Computed values

alpha-CsPbI3 (Pm-3m) by r2SCAN+D3(BJ) → volume 49.9 Å³ per atom; vs experiment: CsPbI3 (Pnma): volume = 44.51 Å³/atom (295 K, diffraction)
BaMgZrTiO₆ (F4̄3m, no. 216) by MACE-MPA-0 (machine-learned potential) (remark: without LO-TO splitting) → highest zone-center phonon 807 cm⁻¹
Sn₃GeO₈ (P2, no. 3), +2% strain along the [010] axis, no transverse cell relaxation by rigid-ion Morse (force field) → energy relative to the unstrained cell 4.812 meV/atom, uniaxial stress, positive in tension 6.734 GPa
WReS₄, 2D sheet, ε_xx = +2%, other strain components zero, x ∥ shortest lattice vector by r2SCAN → work function 4.16 eV
MoSSe, 2D sheet, in-plane ε_xx = ε_yy = +2% by GFN1-xTB (tight binding) → lowest optical phonon at the zone centre (negative if imaginary) 169.2 cm⁻¹
HgZn₃S₂Te₂ (P3m1, no. 156) by PET-MAD-S 1.6 (machine-learned potential) (remark: without LO-TO splitting) → highest zone-center phonon 317 cm⁻¹
TaNbC₂ (P6̄, no. 174), +2.25% strain along the [0001] axis, no transverse cell relaxation by PBE → mean distance to the nearest neighbour 2.182 Å, shortest distance from Ta to its first shell of neighbours 2.157 Å, longest distance from Ta to its first shell of neighbours 2.225 Å
Ba₃Sn₂O₇ (I4/mmm, no. 139) by MACE-MPA-0 (machine-learned potential) → bulk modulus 111 GPa